Calculated properties

[DFT-PBE] zinc-blende SiGe (F-43m): B_0 = 74 GPa
[PBE+rVV10L] Nb3Mo4 (C2/m), (001) surface, 21.3 Å film (remark: doubtful: it includes the strain energy of another functional's geometry): surface formation energy = 3.3 J/m2
[HSE06@PBE] PbSn2O3 (P21/m), sheet, 2 layers: conduction band minimum below the vacuum level = 2.9 eV
[DFT (LDA)] Rh3Al (P63/mmc), (0001) surface, 4.3 Å film (remark: doubtful: it includes the strain energy of another functional's geometry): surface formation energy = 2.5 J/m2
[MACE-MPA-0 (machine-learned potential)] SnSiGe₂ (R3m): volume per atom = 25 Å^3/atom
[MACE-MPA-0 (machine-learned potential)] In3PAsSb (P3m1): volume per atom = 31 Å^3/atom
[SevenNet-l3i5 (machine-learned potential)] Ti₃CN₂ (P-3m1), F_N defect, 1 in 8: substitution energy E_sub = -0.4 eV
[PBE+D3(BJ)] WMo₃S₈ (Pmm2), Vac_S⁰ defect (site 1 of 4), 24-atom cell: average displacement of first-nearest-neighbor atoms away from the defect site = -0.031 angstrom, maximum change in position of a host atom = 0.041 angstrom
[DFT-PBE] HfZr₅N₆ (Pmmm), P_N defect (site 4 of 4), 1 in 12: electronic DOS in a window of about ±0.4 eV centered on the Fermi energy = 0.326 states/eV per atom
[PBE+D3(BJ)] Hg₃B₂O₆ (R-3c): a = 9.029 angstrom, c-axis lattice parameter = 13.26 angstrom, ρ_calc = 7.655 g/cc, mean nearest-neighbour distance = 1.568 angstrom, average layer-to-layer distance = 2.210 angstrom; vs lab value: a = 8.894, c = 13.052 Å (293 K, diffraction)
[revTPSS] OsSi (R3), Si_Os⁰ defect (13-fold site), under +1% of biaxial strain in the (111) plane, 32-atom cell (remark: doubtful: the moment doesn't fit the electron count, so bands are partly filled on this k-mesh): total magnetic moment per cell = 0.941 μ_B, maximum spin magnetic moment on a single atom = 0.081 μ_B
[PET-OMat-S (machine-learned potential)] HT-clinoenstatite MgSiO₃, (001) facet, 9.9 Å film: surface formation energy = 1.1 J/m2
[HSEsol] La2ScAlO6 (R-3): calculated band gap = 6.1 eV
[DFT-PBEsol] tetragonal PtS, (101) facet, 9.2 Å film: conduction band minimum below the vacuum level = 5.3 eV
[DFT-PBEsol] In₂Ga₄AsP₅ (Cm): CBM effective mass = 0.09 m₀
[PBE+D3(BJ)] ZrTaS4 (P-3m1): volume per atom = 20 Å^3/atom
[DFT (LDA)] Ge₄Si (I-4m2), Bi_Si defect, 1 in 6 (remark: doubtful: it includes the strain energy of another functional's geometry): substitution energy E_sub = 1.3 eV
[DFT-HSE06] Bi₄O₄Cl₃Br (Amm2), freestanding sheet, 2 layers: ionisation energy = 8.1 eV
[SevenNet-0 (machine-learned potential)] HfSi₄C₅ (I-4), (100) facet, 7.1 Å film: surface formation energy = 3.4 J/m2
[DFT-PBE] CaZn₅ (P6/mmm) (remark: doubtful): electronic DOS in a window of about ±0.4 eV centered on the Fermi energy = 0.340 states/eV per atom
[vdW-DF-C09] MnGaGe (P4/nmm), Ti_Mn defect, 25% Ti: electronic DOS in a window of about ±0.4 eV centered on the Fermi energy = 0.474 states/eV per atom, spin polarisation near the Fermi level = 14.04 %, total magnetic moment per cell = 6.645 μ_B, maximum spin magnetic moment on a single atom = 2.341 μ_B
[rev-vdW-DF2] Sn₂AsBr (Pmn2₁): lowest optical phonon frequency at Γ (imaginary shown as negative) = 30.29 1/cm
[DFT-PBEsol] NiAl₄ (I4/m), (110) facet, 4.3 Å film: surface formation energy = 1.3 J/m2
[SevenNet-0+D3(BJ) (machine-learned potential)] InGaSSe (R3m), sheet, 1 layer: ΔH_f = -0.5 eV per atom
[PET-MAD-S 1.6 (machine-learned potential)] SnBiSbTe₄ (C2/m): volume per atom = 32 Å^3/atom
[DFT-PBE] Ga2AlAs2Sb (Imm2): volume per atom = 26 Å^3/atom
[DFT-PBEsol] La2Pd2ZnSn (Pc), neutral La-on-Zn antisite, 24-atom cell: electronic DOS in a window of about ±0.4 eV centered on the Fermi energy = 0.689 states/eV per atom
[DFT-PBE] Fe₃Pt, (111) surface slab, about 9 Å thick, with Mn for the outermost Fe (remark: doubtful): work function = 4.6 eV
[DFT-PBE] In₂Al₃As₅ (R3m), (11-20) facet, 6.2 Å film: conduction band minimum below the vacuum level = 4.7 eV
[DFT-PBEsol] GaBAl₆P₈ (P1): orientationally averaged effective hole mass (harmonic average) = 0.335 m₀, energy of mixing ΔE_mix (reference states: GaAl₃P₄ and BAl₃P₄, both in space group Cc) = 4.572 meV atom⁻¹
[PBE+D2] Sc₄In₃N₇ (R-3m) (remark: doubtful: it includes the strain energy of another functional's geometry): ΔH_f = -1.1 eV per atom
[DFT-PBEsol] AlGaP₂ (P-4m2), Se_P defect, 1 in 16: substitution energy E_sub = 0.6 eV